Computed values

monoclinic CdSn5O6 (space group Cm) by DFT (LDA) → bulk modulus B0 55 GPa
rhombohedral BiAlO3 (space group R3c), -2.4% uniaxial strain parallel to [0001] by DFT-PBEsol → mean transverse strain ε_trans 0.321 %
SrTiO3 (space group Amm2), -1.5% uniaxial strain along [001] by DFT-PBEsol (remark: doubtful) → average volume per atom 11.8 A^3/atom; vs experiment: unstrained SrTiO3 (Pm-3m): volume = 11.85 Å³/atom (diffraction)
monoclinic PtPdNi2Ge4 (space group Pm), biaxial ε∥ = +1.5%, (001) plane by MACE-MPA-0 (machine-learned potential) → average volume per atom 15.5 A^3/atom
Zn2SiGeN4 (space group Pc), +2% biaxial strain in the (001) plane by WC → calculated band gap 2.39 eV
orthorhombic ScVH2 (space group Pmmm) by DFT-PBE (remark: doubtful: it includes the strain energy of another functional's geometry) → formation enthalpy -0.21 eV/atom
PdRu3Ge2Si2 (space group Pm) by SevenNet-l3i5 (machine-learned potential) → formation enthalpy -0.46 eV/atom
cubic Ge5HfN8 (space group F-43m) by rev-vdW-DF2 → calculated direct gap Eg,dir 1.443 eV
tetragonal TiWAl6 (space group P4/mmm), biaxial ε∥ = -1.6%, (001) plane by DFT-PBE (remark: without LO-TO splitting) → highest phonon wavenumber at q = 0 (without LO–TO splitting) 387 1/cm
Hf2Zr3N5 (space group I4/mmm) by DFT (LDA) → formation enthalpy -2.44 eV/atom
trigonal Al4TeSe2S (space group P3m1) by DFT (LDA) → me* 0.60 m₀
trigonal Li2CrI6O18 (space group P3) by PBE+U → average volume per atom 14.9 A^3/atom